Computed values

With RPBE, we obtain for EuIr2Si2 (space group No. 139) an atomic volume of 17.6 Å^3/atom. As measured, it has a volume of 16.78 Å³/atom (diffraction). With rev-vdW-DF2, we obtain for Cr (space group Im-3m) an atomic volume of 11.4 Å^3/atom. Experimentally, it has a volume of 11.99 Å³/atom (diffraction). With revPBE+D3, we obtain for wurtzite gallium nitride (space group No. 186) a unit-cell edge length a of 3.192 Å and a cell length c of 5.203 Å. Measurements on it find a = 3.189, c = 5.186 Å (hexagonal). Calculations on ruthenium(IV) oxide (space group No. 205) with MS2 yield a calculated band gap of 0.00 eV. Measurements on RuO2 (P42/mnm) find a band gap of 0 eV (a metal, no gap). With mTASK, we obtain for alpha-iron tetraphosphide (on the r2SCAN structure) a calculated E_g^dir of 1.61 eV. In experiments on it, the band gap is 0.32 eV (monoclinic, 300 K, thermal gap, twice the resistivity activation energy, resistivity vs temperature). With r²SCAN+rVV10, we obtain for titanium dibromide (space group No. 164) a formation enthalpy of -1.36 eV atom⁻¹. In experiments on it, the formation enthalpy is -1.41 eV/atom (298 K). Calculations on δ-aluminium oxyhydroxide (space group No. 31) with PBE0 yield a B_0 of 169 GPa. As measured, it has a bulk modulus of 162.9 GPa (single crystal, Brillouin scattering). With r²SCANh, we obtain for skutterudite cobalt triantimonide a formation enthalpy of -0.11 eV atom⁻¹. When CoSb3 (Im-3) is measured, the formation enthalpy is -15 kcal/mol (298 K). With r²SCAN+U, we obtain for hexavanadium tridecaoxide (space group No. 12) an isotropic shear modulus of 73.7 GPa, an isotropic Young's modulus of 194 GPa, a polycrystalline Poisson's ratio ν of 0.318, a C11 of 307 GPa, a C12 of 144 GPa and a C13 of 95.4 GPa. With vdW-DF-cx, we obtain for kagome CsTi3Bi5 a unit-cell edge length a of 5.757 Å and a cell length c of 9.259 Å. Calculations on bismuth thiophosphate (space group No. 73) with r2SCAN yield a unit-cell edge length a of 11.224 Å, a lattice parameter b of 10.666 Å and a cell length c of 19.848 Å. Experimentally, it has a = 10.601, b = 11.112, c = 19.661 Å (diffraction, on the paper's own axes). Calculations on scheelite lithium gadolinium fluoride with r²SCAN+D3 (remark: in its own antiferromagnetic order) yield a magnetic moment per atom of 0.00 μB/atom. With PBE, we obtain for CsBi3Se5 (space group No. 62) a formation enthalpy of -0.59 eV atom⁻¹. Calculations on rock-salt potassium iodide with RPBE yield a static dielectric constant ε_0 of 7.0. When it is measured, the static permittivity is 5.1. Calculations on sursassite (Mn2Al3Si3O11(OH)3) with PBE yield a C33 of 249 GPa, a C44 of 51.5 GPa and a C66 of 83.3 GPa. With BEEF-vdW, we obtain for Mn3Sn (space group P63/mmc) a unit-cell edge length a of 5.598 Å and a cell length c of 4.512 Å. Measurements on it find a = 5.66, c = 4.52 Å (Ni3Sn (D0_19) type, single-phase alloy near 21.4 at.% Sn, X-ray diffraction). Calculations on tetragonal zinc phosphide with PET-OMat (a learned potential that was trained on PBE), at its own relaxed structure and not DFT's yield a formation enthalpy of -0.20 eV atom⁻¹. Experiment gives it a formation enthalpy of -159.1 kJ/mol (298 K). With vdW-DF2, we obtain for trimanganese tetraoxide (space group No. 141) a C33 of 118 GPa, a C44 of 45.2 GPa and a C66 of 29.3 GPa. With HSEsol, we obtain for zinc-blende gallium arsenide (remark: without LO-TO splitting) a maximum zone-center phonon frequency (no LO-TO splitting) of 275 1/cm. In the lab, it shows a highest zone-centre phonon of 268.2 cm⁻¹ (far-infrared ellipsometry). With r²SCAN-L, we obtain for β-germanium disulfide a formation enthalpy of -0.38 eV atom⁻¹. As measured, it has a formation enthalpy of -125 kJ/mol, or -0.431 eV per atom (at 298 K, by fluorine bomb calorimetry). With r²SCANh, we obtain for BGO (bismuth germanate) (on the r2SCAN structure) a calculated band gap of 4.91 eV. Experiment gives it a band gap of 4.1 eV (eulytite, 298 K, approximate value). With optB88-vdW, we obtain for magnesite (MgCO3) (space group R-3c) a B_0 of 112 GPa. Experimentally, MgCO3 (R-3c) has a bulk modulus of 103 GPa (magnesite, powder, K0' = 4, high-pressure X-ray diffraction). With PBE0, we obtain for alpha-silver gallium oxide (space group No. 166) a calculated band gap of 2.74 eV. Experimentally, it has a band gap of 2.38 eV (α, delafossite). With vdW-DF-cx, we obtain for spinel silver(I) tungstate a calculated E_g^dir of 1.56 eV. When Ag2WO4 (Fd-3m) is measured, the band gap is 3.21 eV (powder, diffuse reflectance).